First-principles data

Q: What does GGA-PBEsol give for ZrMoN2 in P-6m2 (+2% biaxial strain parallel to (0001))?
A: The atomic volume is 11 A^3/atom.

Task: estimate the PBE+U result for EuSnGe2P3 in Pmc2_1.
Answer: formation enthalpy -0.3 eV atom⁻¹

Task: estimate the GGA-PBE result for LiGe3P3 in Pmc2_1.
Answer: formation enthalpy -0.2 eV atom⁻¹

Task: estimate the r2SCAN meta-GGA result for rock-salt ZrS.
Answer: D(E) averaged from about 0.2 eV below to about 0.2 eV above E_F 0.621 states/eV per atom and average electron speed at the Fermi level 8.372 10⁵ m/s

Q: What does HSE06@PBE give for TaO2F in P42/mmc?
A: The theoretical E_g^dir is 4.394 eV.
In experiments on TaO2F (perovskite-type with empty A site, Pm-3m), the band gap is 4.1 eV (powder, diffuse reflectance).

Q: What does GGA-PBE give for a free-standing 2D crystal of WNbS3Se (-0.75% in-plane uniaxial strain perpendicular to the shortest lattice vector)?
A: The lateral strain ε_lat (in-plane) is 0.197 %.

Task: estimate the r2SCAN meta-GGA result for CoPtNi2Si4 in Pm (+2% uniaxial strain along [001]).
Answer: a-axis length 5.181 Å, lattice constant b 3.326 Å, cell length c 5.901 Å, volumetric mass density 7.899 g/cm^3, average nearest-neighbor distance 2.300 Å and minimum distance from Ni to its nearest neighbors 2.244 Å

Q: What does MACE-MPA-0 (machine-learned potential) give for VTiNbO6 in Cm (+1.5% biaxial strain parallel to (001))?
A: The atomic volume is 12 A^3/atom.

Q: What does GGA-PBE give for Li3CrGe2 in C2/c?
A: The formation enthalpy is -0.1 eV atom⁻¹.

Q: What does r2SCAN meta-GGA give for Sc2CO in R-3m?
A: The a-axis length is 3.243 Å, the cell length c is 15.88 Å, the volumetric mass density is 4.061 g/cm^3, the average nearest-neighbor distance is 2.277 Å, the minimum distance from O to its nearest neighbors is 2.326 Å and the longest O bond length in the first coordination shell is 2.326 Å.

Q: What does GGA-PBE give for Cu2AuBi in F-43m?
A: The formation enthalpy is 0.3 eV atom⁻¹.

Task: estimate the optB88-vdW result for L10 PtMn (-1% biaxial strain parallel to (110)) (remark: not the ground state).
Answer: D(E) averaged from about 0.2 eV below to about 0.2 eV above E_F 0.518 states/eV per atom, average electron speed at the Fermi level 5.158 10⁵ m/s, near-E_F spin polarization -34.57 %, maximum spin magnetic moment on a single atom 3.780 μ_B, energy relative to the unstrained structure 2.466 meV per atom and ⟨σ_∥⟩ (tension positive) -2.701 GPa
When unstrained PtMn (P4/mmm) is measured, the ordered moment is 4.3 μB (powder, for Mn, 295 K, neutron diffraction).

Task: estimate the PET-OMat-S (machine-learned potential) result for Nb3VC2N2 in Cm.
Answer: shear modulus (VRH average) 165.9 GPa, VRH Young's modulus 419.2 GPa, Poisson's ratio (Voigt–Reuss–Hill average) 0.263, isotropic aggregate V_P 8.413 km s⁻¹, transverse sound velocity v_t of the polycrystalline aggregate 4.770 km s⁻¹ and θ_D^el 712.9 K

Task: estimate the optB88-vdW result for FeSe in P4/nmm (uniaxial [110] strain of -1.5%) (remark: doubtful).
Answer: lowest zone-centre optic mode frequency (negative when imaginary) 129.5 cm-1

Q: What does GGA-PBEsol give for a free-standing 2D crystal of Hf2VSnS8?
A: The average nearest-neighbor distance is 2.455 Å, the thickness excluding van der Waals radii is 3.306 Å, the a-axis length is 3.533 Å, the lattice constant b is 12.22 Å and the average distance from the V site to its 6 nearest neighbors is 2.393 Å.

Q: What does PET-MAD-S 1.6 (machine-learned potential) give for Pt5SnPb in P4/mmm?
A: The lowest zone-centre optic mode frequency (negative when imaginary) is 58.65 cm-1.